orthorhombic Pd-Li compound PdLi$_4$ (Immm) by PET-OMAD-S (machine-learned potential) => cell volume per atom 15.7 Å³/atom
trigonal K$_2$GeF$_6$, -1.2% (0001) biaxial strain by DFT-PBEsol => cell volume per atom 13.9 Å³/atom [observed: unstrained K2GeF6 (P-3m1): volume = 14.13 Å³/atom (diffraction)]
trigonal KPdAu$_3$C$_6$N$_6$ (P312) by DFT-PBEsol => cell volume per atom 17.7 Å³/atom
trigonal Ni-Cu-Al compound Ni$_3$CuAl$_2$ (P3m1) by DFT (r2SCAN) => cell volume per atom 11.8 Å³/atom
trigonal BeZn$_2$SeTe$_2$ (P3m1) by DFT-PBEsol => cell volume per atom 24.1 Å³/atom
Cd3ZnSTeSe2 (Amm2) by DFT (LDA) => cell volume per atom 26.0 Å³/atom
LaNbO4 (I41/amd) by MACE-MPA-0 (machine-learned potential) => cell volume per atom 16.9 Å³/atom [observed: LaNbO4 (C2/c): volume = 13.85 Å³/atom (diffraction)]
triclinic Cd$_4$Se$_2$STe (P1), 60% unlike-species pairs, P1 ordering by DFT-PBEsol (remark: doubtful: it relaxed to a cell whose proportions differ from the given one's by over 8%) => cell volume per atom 28.7 Å³/atom
monoclinic palladium niobium selenide PdNb$_2$Se$_6$ (C2/m), -1% (100) biaxial strain by r2SCAN+D3(BJ) => cell volume per atom 21.7 Å³/atom
monoclinic C$_{10}$Br$_8$ (P2$_1$/c) by rVV10 (remark: doubtful: it relaxed to a cell whose proportions differ from the given one's by over 8%) => cell volume per atom 20.6 Å³/atom [observed: C10Br8 (Pbcn): volume = 20.44 Å³/atom (100 K, diffraction)]
tetragonal Li$_4$OBr$_2$ (I4/mmm) by DFT-PBEsol => cell volume per atom 14.6 Å³/atom
CrB-type ScSi (Cmcm), at 8 GPa by DFT-PBEsol => cell volume per atom 16.6 Å³/atom
trigonal Hg$_3$Mg$_5$S$_7$Se (P3m1), -2% (0001) biaxial strain by SevenNet-l3i5 (machine-learned potential) => cell volume per atom 24.5 Å³/atom
orthorhombic La-Au-Zn compound La$_4$Au$_3$Zn (Pmm2) by hybrid DFT (HSE06) => cell volume per atom 28.0 Å³/atom
TaCu4Al5 (P4/mmm) by DFT (r2SCAN) => cell volume per atom 13.6 Å³/atom
tetragonal Be$_2$SnGeAs$_4$ (I$\bar{4}$) by DFT-PBEsol => cell volume per atom 20.8 Å³/atom